First-principles data

C₆H₆N₄O₂ (P1̄) by rVV10 (remark: doubtful: the cell isn't fully relaxed) → average volume per atom 9 Å³/atom [expt.: volume = 9.31 Å³/atom (153 K, diffraction)]